Computed values

At the PET-MAD-S 1.6+D3(BJ) (machine-learned potential) level, Nb4As3P [C2] (+0.8% biaxial strain in the (010) plane) shows an energy difference ΔE with respect to the unstrained lattice of 1.928 meV per atom and a mean in-plane stress (negative in compression) of 2.336 GPa.

At the PBEsol level, BaBiO2Br [I4mm, tetragonal] (+2% uniaxial strain along [110], other dimensions held) shows an energy difference ΔE with respect to the unstrained lattice of 2.732 meV per atom and a σ (uniaxial, tension positive) of 2.126 GPa.

At the PET-OMat-S (machine-learned potential) level, FeSb3 [Im-3] shows a minimum optical phonon frequency ω_min at the Γ point (imaginary modes negative) of 67.66 1/cm.

According to PBEsol, LaIn2N3 [P-3m1] has an elastic modulus C33 of 262.9 GPa and an elastic modulus C44 of 62.43 GPa.

At the LDA level, CaF2-type nickel disilicide (-1.6% uniaxial strain along [001]) shows a volume per atom of 12.8 Å³/atom. In the lab, unstrained NiSi2 (Fm-3m) shows a volume of 13.17 Å³/atom (diffraction).

At the PBEsol level, In2GaAlO6 [Cm] (+1.5% biaxial strain in the (001) plane) shows a volume per atom of 11.9 Å³/atom.

At the MACE-MPA-0 (machine-learned potential) level, ScIn2GaO6 [R3, rhombohedral] (-1.5% biaxial strain in the (0001) plane) shows an energy difference ΔE with respect to the unstrained lattice of 5.810 meV per atom and a mean in-plane stress (negative in compression) of -5.189 GPa.

At the r2SCAN level, MgCo3O4 [Amm2, orthorhombic] (remark: not the ground state) shows a volumetric mass density of 4.479 g cm⁻³, an average distance from each atom to its closest neighbor of 1.943 angstrom, a cell parameter a of 3.223 angstrom, a b-axis length of 7.847 angstrom, a cell parameter along the c axis of 7.772 angstrom and an average Co-site bond length (4 nearest neighbors) of 1.974 angstrom.

According to PET-OMAD-S (machine-learned potential), BiSc3N4 [C2/m] has an isotropic shear modulus μ (Hill approximation) of 112.2 GPa, a Young's modulus (Voigt–Reuss–Hill average) of 275.6 GPa, a Poisson's ratio (Voigt–Reuss–Hill average) of 0.228, a longitudinal wave velocity of the polycrystalline aggregate of 6.919 km/s, a transverse elastic wave velocity in the polycrystal of 4.105 km/s and a Debye temperature derived from elastic moduli of 583.7 K.

At the PBE level, MnP-type iron arsenide [Pnma, orthorhombic] shows a cell parameter a of 5.469 angstrom, a b-axis length of 3.276 angstrom, a cell parameter along the c axis of 6.046 angstrom, a volumetric mass density of 8.019 g cm⁻³ and an average distance from each atom to its closest neighbor of 2.337 angstrom. Experimentally, FeAs (Pnma) has a = 5.456, c = 6.031 Å (MnP-type (B31) orthorhombic, 4 K, Pnma setting, neutron powder diffraction, on the paper's own axes) and a density of 7.83 g/cm³ (298 K).

At the PBE level, a sheet of InSbTe3 (-2% biaxial strain in its plane) (remark: doubtful) shows a conduction band minimum below the vacuum level of 4.41 eV.

According to rigid-ion Morse (force field), Mg7ZnO8 [P2/m] (at 1.5 GPa) has a volume per atom of 9.4 Å³/atom.

At the HSE06 level, a free-standing 2D crystal of CrPO4 (chromium(III) phosphate) shows a conduction band minimum below the vacuum level of 4.96 eV.

At the PBE level, C11b tungsten disilicide (remark: doubtful: it includes the strain energy of another functional's geometry) shows a heat of formation of -0.33 eV per atom. Experimentally, WSi2 (I4/mmm) has a formation enthalpy of -94.1 kJ/mol (298 K).

According to LDA, PdNi [Pmmn, orthorhombic] (spins ferromagnetic) has a volume per atom of 12.3 Å³/atom.

At the PBEsol level, FeNiB [Ima2, orthorhombic] (+3.6% biaxial strain in the (001) plane, other dimensions held) shows a density of electronic states g(E) within roughly 0.2 eV on either side of the Fermi level of 0.773 states/eV per atom, a spin polarization near the Fermi level of -39.23 %, a largest on-site spin moment of 2.063 Bohr magnetons and a mean in-plane stress (negative in compression) of 17.09 GPa.